DFT results

Q: What does HSE06@PBE give for cesium bromide (space group Fm-3m) (keeping the CsCl lattice)?
A: The theoretical minimum direct band gap is 5.783 eV.
In the lab, unstrained CsBr (CsCl type, Pm-3m) shows a band gap of 7.3 eV (mostly low-temperature values).

Q: What does DFT (PBE) give for ordered Mo0.5W0.5S2 (space group P-6m2) (remark: doubtful: it includes the strain energy of another functional's geometry)?
A: The ΔEf is -0.89 eV per atom.

Q: What does DFT (PBEsol) give for ordered Ba0.5Sr0.5HfO3 (space group P4/mmm) (uniaxial [001] strain of +1%)?
A: The lattice parameter along the a axis is 4.126 angstrom, the cell parameter along the c axis is 8.349 angstrom, the theoretical density is 7.920 g/cm^3, the mean nearest-neighbor separation is 2.236 angstrom, the shortest Sr nearest-neighbour distance is 2.897 angstrom and the largest Sr–ligand distance in the first coordination shell is 2.918 angstrom.

Task: estimate the DFT (LDA) result for pyrite-type HInO2 (input structure: Pa-3).
Answer: ΔEf -1.73 eV per atom

Q: What does PET-OMat-S (machine-learned potential) give for Mg2GeSiN4 (space group Pc) (-1.5% uniaxial strain along [010])?
A: The V/N is 11.4 Å³ per atom.

Q: What does PET-OMat-S (machine-learned potential) give for Cu4As2S (space group P4/mmm) (remark: without LO-TO splitting)?
A: The highest Γ-point phonon frequency is 228 cm^-1.

Task: estimate the PET-OMat-S (machine-learned potential) result for AgAuCo2In8 (space group P422).
Answer: C44 11.33 GPa, ν (Hill average) 0.389, longitudinal wave velocity of the polycrystalline aggregate 3.093 km s⁻¹, polycrystalline transverse sound velocity 1.317 km s⁻¹ and Debye temperature (elastic) 161.1 K

Q: What does DFT (r2SCAN) give for WCu (space group P4/mmm) (-3% (001) biaxial strain, out-of-plane dimension fixed)?
A: The DOS within ~0.2 eV of EF is 0.649 states/eV per atom and the average vF is 5.799 10⁵ m/s.

Task: estimate the GFN1-xTB (tight binding) result for InGa2P3 (space group P3m1) ((0001) plane strained biaxially by +0.5%).
Answer: strain-induced change in total energy 0.517 meV/atom and ⟨σ∥⟩ (tension positive) 0.704 GPa

Task: estimate the HSE06@PBE result for m-zirconium dioxide (uniaxial [001] strain of +2%).
Answer: theoretical band gap 5.63 eV
Experiment gives unstrained ZrO2 (P21/c) a band gap of 5.5 eV.

Q: What does DFT (PBEsol) give for ordered In0.5Sc0.25Al0.25N (space group I-4)?
A: The electron effective mass is 0.32 m_e.

Q: What does vdW-DF-cx give for Sc2AlP3 (space group P-6m2)?
A: The ΔEf is -1.05 eV per atom.

Q: What does DFT (r2SCAN) give for GeSiCSn (space group Pmm2) (at 4 GPa)?
A: The largest C–ligand distance in the first coordination shell is 1.889 angstrom and the ΔV/V is -3.680 %.

Task: estimate the SCAN result for TiCoAl2 (space group R-3m).
Answer: magnetic moment per atom 0.50 μB per atom

Task: estimate the PBE+D3(BJ) result for SbTaS4 (space group Cm) (at a pressure of 3 GPa).
Answer: V/N 19.9 Å³ per atom

Q: What does DFT (PBEsol) give for CoNi2Ag3 (space group Cm) (on the lattice of CoNi2Cu3)?
A: The DOS within ~0.2 eV of EF is 1.302 states/eV per atom, the spin polarization ratio near the Fermi energy is -72.62 % and the highest spin moment of any atom is 1.389 Bohr magnetons.